- Cl (elemental chlorine) (#61): vdW-DF-cx calculated band gap 1.68 eV
- AlNi$_{2}$Ti$_{3}$ (#123): LDA (VWN) density of states within about 0.2 eV of the Fermi energy 1.108 states/eV per atom
- PbS (lead monosulfide) (#63): r²SCAN+rVV10 average volume per atom 25.9 Å^3/atom [experiment: PbS (Fm-3m): volume = 25.91 Å³/atom (150 K, diffraction)]
- MgGa2Se2S2 (C2): DFT-PBEsol Θ$_{D}$ (elastic) 261.9 K